Simulation summary

- W2Mo2S3Te5 [Pm], biaxial ε∥ = -2.4%, (001) plane: optB88-vdW calculated E_gap 0.2 eV
- SrCaAsI [Pmm2], biaxial ε∥ = -0.5%, (001) plane: DFT-r2SCAN a-axis length 4.861 angstrom, lattice parameter b 4.954 angstrom, c 7.403 angstrom, density 3.070 g/cm³, average nearest-neighbour interatomic distance 2.943 angstrom, shortest Ca–X distance (X in the first shell) 2.789 angstrom
- CdIn2Se2Te2 [C2], +3% uniaxial strain along [100], other dimensions held: DFT (LDA) hole effective mass mh* harmonically averaged over directions 0.153 m0, total energy per atom referenced to zero strain 5.758 meV/atom, uniaxial stress (tension positive) 2.004 GPa
- CuPt-ordered GaAlAs2, uniaxial strain ∥ [0001]: -3%: GFN1-xTB (tight binding) minimum optical phonon frequency ω_min at the Γ point (imaginary modes negative) 39.02 cm-1
- BaTaO3 [Pm-3m]: SevenNet-0 (machine-learned potential) B0 169 GPa
- InGaAlP3 [P3m1]: DFT-PBE me* 0.12 m0
- MnHg2Pb2 [Fmmm]: MACE-MPA-0 (machine-learned potential) V/N 28 Å3/atom
- HfZrNbGeO8 [I-4]: MACE-MPA-0 (machine-learned potential) elastic constant C44 37.58 GPa
- WGe2SiO8 [C2/m]: DFT (LDA) calculated E_gap 0.0 eV
- KNa2Fe2F7 [I4/mmm]: PBE+U magnetic moment 0.0 μB per atom
- In3GaAlSb5 [Cm], biaxial ε∥ = -1.5%, (100) plane: PET-OMat-S+D3(BJ) (machine-learned potential) total energy per atom referenced to zero strain 3.619 meV/atom, ⟨σ∥⟩ (tension positive) -1.227 GPa
- La2NiZnO6 [R-3], uniaxial strain ∥ [0001]: -1.5%: DFT-PBEsol (remark: without LO-TO splitting) highest phonon wavenumber at q = 0 (without LO–TO splitting) 646 cm-1
- wurtzite CdTe [P63mc]: DFT-PBE elastic constant C33 63.51 GPa, elastic constant C44 11.34 GPa, polycrystalline Poisson's ratio ν (Hill average) 0.333, speed of sound (longitudinal, polycrystalline) 3.105 km s⁻¹, speed of sound (shear waves, polycrystal) 1.554 km s⁻¹, elastic Debye temperature θD 157.3 K; vs measured: CdTe (F-43m): Poisson's ratio 0.4, Debye temperature 158 K (from elastic constants, from measured elastic constants); CdTe (zincblende, F-43m): longitudinal speed of sound 3.35 km/s, transverse speed of sound 1.7 km/s (300 K)
- Sc3V3N8 [P-6]: DFT-PBE formation energy from the elements -1.1 eV/atom
- Ni3Bi2S2 [C2/m]: DFT-PBEsol (remark: doubtful: it includes the strain energy of another functional's geometry) formation energy from the elements -0.3 eV/atom
- Na3SbO3 [I-43m], at 9 GPa: PBE+D3(BJ) calculated E_gap 3.0 eV
- SiGe5Sb8 [Pm]: LAK (remark: doubtful: it includes the strain energy of another functional's geometry) formation energy from the elements 0.4 eV/atom
- TiSTe, sheet, +2% biaxial strain in its plane: DFT-r2SCAN (remark: doubtful) EA 5.0 eV
- PbSbO3 [Fm-3m]: MACE-MPA-0 (machine-learned potential) (remark: doubtful) formation energy from the elements -1.3 eV/atom
- cubic perovskite KPbCl3: HSE06@PBE calculated E_gap 2.5 eV
- MoSSe, 2D slab, εyy = +2%, other strain components zero, y in-plane and ⊥ shortest lattice vector: DFT-PBE (remark: doubtful) EA 4.4 eV
- ZrN [P63/mmc], uniaxial strain ∥ [1-100]: -1%: DFT-r2SCAN minimum optical phonon frequency ω_min at the Γ point (imaginary modes negative) 174.8 cm-1
- Cu2O [Pn-3m]: TPSS calculated E_gap 0.5 eV; vs measured: band gap 2.17 eV (0 K, direct)
- KMo3S3 [P63/m], -0.5% biaxial strain in the (0001) plane: DFT-PBEsol a-axis length 8.684 angstrom, c 4.397 angstrom, density 4.893 g/cm³, average nearest-neighbour interatomic distance 2.585 angstrom, shortest S–X distance (X in the first shell) 2.458 angstrom, distance from S to its farthest first-shell neighbor 2.563 angstrom; vs measured: unstrained KMo3S3 (P63/m): a = 8.76, c = 4.42 Å
- SiGe [Ama2], uniaxial strain ∥ [010]: -2%: DFT-PBEsol a-axis length 3.955 angstrom, lattice parameter b 10.88 angstrom, c 7.907 angstrom, density 3.932 g/cm³, average nearest-neighbour interatomic distance 2.375 angstrom, shortest Si–X distance (X in the first shell) 2.360 angstrom
- CaMg2Bi2 [P-3m1]: DFT-PBE elastic Debye temperature θD 213.1 K
- AlSb [F-43m]: PBE+D3(BJ) calculated Eg (direct) 1.589 eV; vs measured: smallest direct gap 2.38 eV (sphalerite)
- CdTiP2 [R3m]: DFT-PBEsol formation energy from the elements -0.2 eV/atom
- TaWCo4 [F-43m]: DFT-PBEsol density 13.97 g/cm³, average nearest-neighbour interatomic distance 2.459 angstrom, a-axis length 6.585 angstrom, Ta-site bond length averaged over the 16 nearest neighbours 2.761 angstrom
- CoNiO2 [P4/mmm]: DFT-HSE06 (remark: not the ground state) magnetic moment 1.2 μB per atom
- Ta2NbRu3 [P4/mmm], biaxial ε∥ = -3%, (001) plane: DFT-PBE a-axis length 2.981 angstrom, c 10.58 angstrom, density 13.39 g/cm³, average nearest-neighbour interatomic distance 2.714 angstrom, shortest Nb–X distance (X in the first shell) 2.827 angstrom, distance from Nb to its farthest first-shell neighbor 3.536 angstrom
- GeBi2Te4 [R-3m], biaxial ε∥ = -3%, (0001) plane: rVV10 minimum optical phonon frequency ω_min at the Γ point (imaginary modes negative) 29.02 cm-1